First-principles data

PBEsol predicts that LuYAl2O6 (R32) has a formation enthalpy of -3.41 eV/atom.
LDA predicts that YSc2Al2N5 (R-3m) has a calculated bandgap energy of 0.29 eV.
LDA predicts that a sheet of HgGeBr5Cl (remark: doubtful) has an ionization potential of 7.03 eV.
PBEsol predicts that NiSbSe4 (P2/m) ((001) in-plane biaxial strain of +1.5%) has a V/N of 21.1 Å^3/atom.
PBE predicts that NaCu7O4 (C2/m) (remark: doubtful) has a lattice parameter β (conventional cell) of 94.83 degrees and a mean distance d_avg of the 2 nearest atoms from the Na site of 2.205 Å.
r²SCAN+rVV10 predicts that VSSe (P-6m2) has a density of electronic states g(E) within roughly 0.2 eV on either side of the Fermi level of 0.241 states/eV per atom, a spin polarisation near the Fermi level of -27.07 % and a largest atomic spin magnetic moment of 1.029 Bohr magnetons.
PBE+D3(BJ) gives 1T-hafnium diselenide a bulk modulus K of 36 GPa.
MACE-MPA-0 (machine-learned potential) gives BiAlSb2Te6 (R3m) (remark: doubtful: it includes the strain energy of another functional's geometry) a formation enthalpy of -0.23 eV/atom.
PBEsol gives monoclinic tungsten(VI) oxide (P21/c) ((001) in-plane biaxial strain of -1%) a strain energy E_s of 0.636 meV per atom and an average of the two in-plane principal stresses (tension taken as positive) of -0.503 GPa.
PBE+U predicts that CrSO4F (C2/c) has a V/N of 12.2 Å^3/atom.
LDA gives GeSiO4 (C2) a V/N of 14.3 Å^3/atom.
r2SCAN predicts that MAX-phase Mo2GaC ((11-20) in-plane biaxial strain of -2.4%) has a V/N of 13.0 Å^3/atom.
PBE+D3(BJ) gives hafnia (P-3m1) a shear modulus (VRH average) of 41.35 GPa, a polycrystalline Young's modulus (Hill) of 103.5 GPa, an elastic constant C11 of 369.6 GPa, an elastic constant C12 of 82.68 GPa and an elastic constant C13 of 8.19 GPa. Experimentally, HfO2 (P21/c) has a shear modulus of 109.2 GPa (powder, sonic resonance at room temperature). Experimentally, HfO2 (monoclinic, P21/c) has a Young's modulus of 240 GPa (298 K).
PBEsol gives copper cadmium tin sulfide (I-42m) (in the Cu2CdSnSe4 lattice) a nearest-neighbor distance averaged over all atoms of 2.460 Å and a mean distance d_avg of the 4 nearest atoms from the S site of 2.506 Å.
PBE predicts that In2AlGaO6 (R-3) (at a pressure of 15 GPa) has a V/N of 10.0 Å^3/atom.
PET-OMat-S (machine-learned potential) gives CuAu-ordered InGaSb2 (P-4m2) (-1.6% [100] uniaxial strain) a lowest zone-center optical phonon frequency (negative if imaginary) of 38.99 cm^-1.